Compound; Space group; experimental value; Method; Remark; Result
hexagonal rubidium potassium bismuth arsenide Rb₄K₂BiAs; P6̄m2; -; hybrid DFT (HSE06); -; "calculated smallest valence-to-conduction band separation at the same k-point 0.52 eV; calculated band gap including spin-orbit coupling 0.11 eV; calculated direct gap Eg,dir with spin-orbit coupling included 0.11 eV"
triclinic CsAg₂(SeO₃)₂; P1̄; -; DFT (r2SCAN); -; calculated smallest valence-to-conduction band separation at the same k-point 0.28 eV
ErCuW2O8; P2/c; -; hybrid DFT (HSE06); 4f levels left out; "calculated smallest valence-to-conduction band separation at the same k-point 2.27 eV; calculated band gap including spin-orbit coupling 2.03 eV; calculated direct gap Eg,dir with spin-orbit coupling included 2.21 eV"
MnAt2; P-3m1; -; r²SCAN+rVV10; -; "calculated smallest valence-to-conduction band separation at the same k-point 2.25 eV; calculated band gap including spin-orbit coupling 1.64 eV"
rhombohedral potassium lead manganese iodide K₂PbMnI₆; R3̄; -; hybrid DFT (HSE06); -; "calculated smallest valence-to-conduction band separation at the same k-point 3.15 eV; calculated band gap including spin-orbit coupling 2.72 eV"
monoclinic KGdW₂O₈ (potassium gadolinium tungstate); C2/c; band gap = 4.3 eV (single crystal), band gap = 4.05 eV; hybrid DFT (HSE06); -; "calculated smallest valence-to-conduction band separation at the same k-point 5.24 eV; calculated band gap including spin-orbit coupling 5.20 eV"
monoclinic sodium bismuth neptunium selenide Na₃Bi₂NpSe₆; C2/m; -; hybrid DFT (HSE06); -; calculated smallest valence-to-conduction band separation at the same k-point 2.26 eV
monoclinic C₉H₁₁MnN₉O₂; C2/c; -; hybrid DFT (HSE06); -; calculated smallest valence-to-conduction band separation at the same k-point 2.95 eV
tetragonal SrHBr (strontium hydride bromide); P4/nmm; -; hybrid DFT (HSE06); -; "calculated smallest valence-to-conduction band separation at the same k-point 4.86 eV; calculated band gap including spin-orbit coupling 4.83 eV"
orthorhombic CsBrF₄ (cesium tetrafluorobromate); Immm; -; GW (G₀W₀@r²SCAN); -; "calculated smallest valence-to-conduction band separation at the same k-point 7.53 eV; spectral weight of the quasiparticle peak at the VBM 0.81; quasiparticle weight at the conduction band minimum 0.83; calculated band gap including spin-orbit coupling 7.50 eV; calculated direct gap Eg,dir with spin-orbit coupling included 7.50 eV"
monoclinic C₆H₅O₃N; P2₁/m; -; r²SCAN+rVV10; -; calculated smallest valence-to-conduction band separation at the same k-point 3.01 eV
(PCl4)(Cl3); P-421m; -; hybrid DFT (HSE06); -; "calculated smallest valence-to-conduction band separation at the same k-point 3.92 eV; calculated band gap including spin-orbit coupling 3.84 eV"
orthorhombic C₄H₁₆Cl₆N₂Sn; Pnnm; -; hybrid DFT (HSE06); -; "calculated smallest valence-to-conduction band separation at the same k-point 4.28 eV; calculated band gap including spin-orbit coupling 4.27 eV; calculated direct gap Eg,dir with spin-orbit coupling included 4.27 eV"
hexagonal PbAl₁₂O₁₉ (lead hexaaluminate); P6₃/mmc; -; hybrid DFT (HSE06); -; "calculated smallest valence-to-conduction band separation at the same k-point 5.89 eV; calculated band gap including spin-orbit coupling 5.17 eV; calculated direct gap Eg,dir with spin-orbit coupling included 5.28 eV"
trigonal rubidium mercury rhodium fluoride RbHgRhF₆; P312; -; hybrid DFT (HSE06); -; "calculated smallest valence-to-conduction band separation at the same k-point 3.63 eV; calculated band gap including spin-orbit coupling 3.42 eV; calculated direct gap Eg,dir with spin-orbit coupling included 3.53 eV"
rhombohedral magnesium manganese oxide MgMnO₂; R3̄m; -; hybrid DFT (HSE06); -; calculated smallest valence-to-conduction band separation at the same k-point 3.60 eV
triclinic C₁₆H₁₅N₃S₂; P1̄; -; hybrid DFT (HSE06); -; "calculated smallest valence-to-conduction band separation at the same k-point 2.75 eV; calculated band gap including spin-orbit coupling 2.72 eV"
SrCuRuO6; C2; -; hybrid DFT (HSE06); -; calculated smallest valence-to-conduction band separation at the same k-point 1.07 eV
AgInMo2O8; P-3m1; AgInMo2O8 (phase not stated): optical gap = 2.25 eV (powder, nanostructure, hydrothermal nanosheets, UV-vis diffuse reflectance); GW (G₀W₀@r²SCAN); -; "calculated smallest valence-to-conduction band separation at the same k-point 5.71 eV; spectral weight of the quasiparticle peak at the VBM 0.76; quasiparticle weight at the conduction band minimum 0.79; calculated band gap including spin-orbit coupling 5.57 eV; calculated direct gap Eg,dir with spin-orbit coupling included 5.63 eV"
rhombohedral lanthanum copper sulfide LaCu₃S₃; R3̄; -; hybrid DFT (HSE06); -; "calculated smallest valence-to-conduction band separation at the same k-point 2.36 eV; calculated band gap including spin-orbit coupling 1.99 eV"
AuScO3; Cmmm; -; hybrid DFT (HSE06); -; "calculated smallest valence-to-conduction band separation at the same k-point 2.44 eV; calculated band gap including spin-orbit coupling 2.24 eV; calculated direct gap Eg,dir with spin-orbit coupling included 2.49 eV"
rhombohedral PtS₂ (platinum disulfide); R3̄m; PtS2 (P-3m1): band gap = 0.95 eV; hybrid DFT (HSE06); -; "calculated smallest valence-to-conduction band separation at the same k-point 1.82 eV; calculated band gap including spin-orbit coupling 1.56 eV; calculated direct gap Eg,dir with spin-orbit coupling included 1.88 eV"
TcP2O7; P21; -; hybrid DFT (HSE06); -; calculated smallest valence-to-conduction band separation at the same k-point 3.65 eV
Na2MnGeSe4; I-4; -; r²SCAN+rVV10; -; calculated smallest valence-to-conduction band separation at the same k-point 1.51 eV
Ba3SnGe2O8; P-3m1; -; hybrid DFT (HSE06); -; "calculated smallest valence-to-conduction band separation at the same k-point 3.96 eV; calculated band gap including spin-orbit coupling 3.34 eV; calculated direct gap Eg,dir with spin-orbit coupling included 3.93 eV"
triclinic C₂H₆TeSBr₄; P1̄; -; hybrid DFT (HSE06); -; "calculated smallest valence-to-conduction band separation at the same k-point 2.67 eV; calculated band gap including spin-orbit coupling 2.43 eV; calculated direct gap Eg,dir with spin-orbit coupling included 2.51 eV"
tetragonal MnGa₂Se₄ (manganese gallium selenide); P4̄2m; MnGa2Se4 (I-4): band gap = 2.5 eV (single crystal, 298 K, optical absorption edge); hybrid DFT (HSE06); -; calculated smallest valence-to-conduction band separation at the same k-point 1.89 eV
tetragonal thallium magnesium fluoride Tl₂MgF₄; I4/mmm; -; hybrid DFT (HSE06); -; "calculated smallest valence-to-conduction band separation at the same k-point 4.70 eV; calculated band gap including spin-orbit coupling 4.49 eV; calculated direct gap Eg,dir with spin-orbit coupling included 4.49 eV"
monoclinic silver platinum rhodium oxide Ag₃PtRh₃O₈; C2/m; -; hybrid DFT (HSE06); -; "calculated smallest valence-to-conduction band separation at the same k-point 2.26 eV; calculated band gap including spin-orbit coupling 2.15 eV; calculated direct gap Eg,dir with spin-orbit coupling included 2.30 eV"
orthorhombic CsBa(BH₄)₃; P2₁2₁2; -; hybrid DFT (HSE06); -; "calculated smallest valence-to-conduction band separation at the same k-point 7.31 eV; calculated band gap including spin-orbit coupling 7.28 eV"
triclinic magnesium vanadium oxide MgV₄O₁₀; P1̄; -; hybrid DFT (HSE06); -; calculated smallest valence-to-conduction band separation at the same k-point 3.25 eV
orthorhombic SmCuTeS; Pbca; -; DFT (r2SCAN); 4f levels left out; "calculated smallest valence-to-conduction band separation at the same k-point 0.25 eV; calculated band gap including spin-orbit coupling 0.12 eV; calculated direct gap Eg,dir with spin-orbit coupling included 0.12 eV"